DFT results

Within harmonic phonons in HSE06 (as a correction to r2SCAN's), Mg₂Ge₃O₈ [P4₃32, No. 212] (element: O) is found to have a wavenumber of the lowest-lying q = 0 optical phonon at the HSE06 level (negative for an unstable mode) of 123 cm-1, an ω_max(Γ) (HSE06, no LO-TO splitting) of 789 cm-1, a minimum phonon frequency over cell-doubling q-points from HSE06 (negative values denote imaginary frequencies) of 70 cm-1, a minimum phonon frequency ω_min from the HSE06 hybrid functional (negative if imaginary, otherwise 0) of 0 cm-1, a phonon ω_max (HSE06) of 804 cm-1 and an average phonon frequency (HSE06) of 434 cm-1.
Sr₂Ge [Fm3̄m, No. 225] (element: Ge) was studied in harmonic phonons in HSE06 (as a correction to r2SCAN's), where its wavenumber of the lowest-lying q = 0 optical phonon at the HSE06 level (negative for an unstable mode) equals 120 cm-1, its ω_max(Γ) (HSE06, no LO-TO splitting) equals 123 cm-1, its minimum phonon frequency over cell-doubling q-points from HSE06 (negative values denote imaginary frequencies) equals 38 cm-1, its minimum phonon frequency ω_min from the HSE06 hybrid functional (negative if imaginary, otherwise 0) equals 0 cm-1, its phonon ω_max (HSE06) equals 160 cm-1 and its average phonon frequency (HSE06) equals 102 cm-1.
Within harmonic phonons in HSE06 (as a correction to r2SCAN's), layered α-LiAlO₂ (element: Li) is found to have a wavenumber of the lowest-lying q = 0 optical phonon at the HSE06 level (negative for an unstable mode) of 247 cm-1, an ω_max(Γ) (HSE06, no LO-TO splitting) of 736 cm-1, a minimum phonon frequency over cell-doubling q-points from HSE06 (negative values denote imaginary frequencies) of 106 cm-1, a minimum phonon frequency ω_min from the HSE06 hybrid functional (negative if imaginary, otherwise 0) of 0 cm-1, a phonon ω_max (HSE06) of 859 cm-1 and an average phonon frequency (HSE06) of 457 cm-1.
Measurements on SrTiO3 (Pm-3m) find a highest zone-centre phonon of 546 cm⁻¹ (cubic perovskite, earlier experimental reports). cubic SrTiO₃ (element: Ti) was studied in harmonic phonons in HSE06 (as a correction to r2SCAN's), where its wavenumber of the lowest-lying q = 0 optical phonon at the HSE06 level (negative for an unstable mode) equals -104 cm-1, its ω_max(Γ) (HSE06, no LO-TO splitting) equals 536 cm-1, its minimum phonon frequency over cell-doubling q-points from HSE06 (negative values denote imaginary frequencies) equals -41 cm-1, its minimum phonon frequency ω_min from the HSE06 hybrid functional (negative if imaginary, otherwise 0) equals -104 cm-1 and its phonon ω_max (HSE06) equals 858 cm-1.
Within harmonic phonons in HSE06 (as a correction to r2SCAN's), Ti3SnO8 [Immm] (element: Ti) is found to have a wavenumber of the lowest-lying q = 0 optical phonon at the HSE06 level (negative for an unstable mode) of -58 cm-1, an ω_max(Γ) (HSE06, no LO-TO splitting) of 812 cm-1, a minimum phonon frequency over cell-doubling q-points from HSE06 (negative values denote imaginary frequencies) of -98 cm-1, a minimum phonon frequency ω_min from the HSE06 hybrid functional (negative if imaginary, otherwise 0) of -98 cm-1 and a phonon ω_max (HSE06) of 825 cm-1.
In the lab, YVO4 (I41/amd) shows a highest zone-centre phonon of 891.1 cm⁻¹ (Raman). Within harmonic phonons in HSE06 (as a correction to r2SCAN's), YVO4 [I41/amd] (element: O) is found to have a wavenumber of the lowest-lying q = 0 optical phonon at the HSE06 level (negative for an unstable mode) of 105 cm-1, an ω_max(Γ) (HSE06, no LO-TO splitting) of 938 cm-1, a minimum phonon frequency over cell-doubling q-points from HSE06 (negative values denote imaginary frequencies) of 65 cm-1, a minimum phonon frequency ω_min from the HSE06 hybrid functional (negative if imaginary, otherwise 0) of 0 cm-1, a phonon ω_max (HSE06) of 987 cm-1 and an average phonon frequency (HSE06) of 395 cm-1.
When CuGaO2 (R-3m) is measured, the highest zone-centre phonon is 729 cm⁻¹ (rhombohedral delafossite, Raman spectroscopy). 3R-CuGaO₂ (element: Cu) was studied in harmonic phonons in HSE06 (as a correction to r2SCAN's), where its wavenumber of the lowest-lying q = 0 optical phonon at the HSE06 level (negative for an unstable mode) equals 130 cm-1, its ω_max(Γ) (HSE06, no LO-TO splitting) equals 729 cm-1, its minimum phonon frequency over cell-doubling q-points from HSE06 (negative values denote imaginary frequencies) equals 51 cm-1, its minimum phonon frequency ω_min from the HSE06 hybrid functional (negative if imaginary, otherwise 0) equals 0 cm-1, its phonon ω_max (HSE06) equals 771 cm-1 and its average phonon frequency (HSE06) equals 349 cm-1.
GaCrO₃ [C2/m, No. 12] (element: Ga) was studied in harmonic phonons in HSE06 (as a correction to r2SCAN's, with PBEsol+U's Born charges), where its wavenumber of the lowest-lying q = 0 optical phonon at the HSE06 level (negative for an unstable mode) equals 109 cm-1, its ω_max(Γ) (HSE06, no LO-TO splitting) equals 764 cm-1, its minimum phonon frequency over cell-doubling q-points from HSE06 (negative values denote imaginary frequencies) equals 86 cm-1, its minimum phonon frequency ω_min from the HSE06 hybrid functional (negative if imaginary, otherwise 0) equals 0 cm-1, its phonon ω_max (HSE06) equals 812 cm-1 and its average phonon frequency (HSE06) equals 418 cm-1.
Within harmonic phonons in HSE06+D3 (with PBEsol+U's Born charges), beta-VTeO4 [P21/c] is found to have a wavenumber of the lowest-lying q = 0 optical phonon at the HSE06 level (negative for an unstable mode) of 60 cm-1, an average phonon frequency (HSE06) of 402 cm-1, a phonon ω_max (HSE06) of 1075 cm-1, a harmonic ZPVE at the HSE06 level of 74.7 meV atom⁻¹, a HSE06 oxygen phonon band center of 464 cm-1 and a HSE06-calculated mean force constant of the oxygen sublattice of 265 N/m.